DFT results

## K2TaNbO6 (Cm)
DFT (PBEsol) results
volume per atom: 13 Å³ per atom

## wurtz-stannite MgCu2SiS4, +1% biaxial strain parallel to (001)
DFT (PBEsol) results
m_e*: 0.23 m_e

## C6H6BrN (P21/m), 1.5 GPa
r²SCAN+D3(BJ) results
a-axis length: 5.948 Å
length of lattice vector b: 6.129 Å
lattice constant c: 7.614 Å
density: 2.060 g/cc
average nearest-neighbor distance: 1.199 Å
d_min(N–first shell): 1.307 Å
experiment: C6H6BrN (P21/m): a = 6.189, b = 6.614, c = 7.835 Å (single crystal, 120 K, single-crystal X-ray diffraction, on the paper's own axes)

## BaSrCo4O8 (P-3), +3% [0001] uniaxial strain
DFT (PBEsol) results
a-axis length: 5.211 Å
lattice constant c: 8.365 Å
density: 4.969 g/cc
average nearest-neighbor distance: 1.945 Å
d_min(Sr–first shell): 2.517 Å
maximum first-shell Sr–neighbour separation r_max: 2.517 Å

## alpha-N (Pa-3), at 2 GPa
HSE06+D3 results
remark: doubtful: two programs disagree under rev-vdW-DF2
harmonic average of the effective mass of holes over crystal directions: 7.990 m_e

## LiAlO2 (I-42d)
MACE-MPA-0 (machine-learned potential) results
volume per atom: 11 Å³ per atom
experiment: LiAlO2 (P41212): volume 10.43 Å³/atom (345 K, diffraction)

## Pb3S2Br2 (C2/m)
DFT (PBEsol) results
remark: doubtful
static dielectric constant ε_0: 35

## B2PAs (P3m1), -1.2% biaxial strain parallel to (0001)
DFT (PBEsol) results
lowest optical phonon frequency at Γ (imaginary shown as negative): 170.1 cm-1
average high-frequency dielectric constant: 9.491
mean long-wavelength refractive index: 3.081
n_e − n_o: 0.137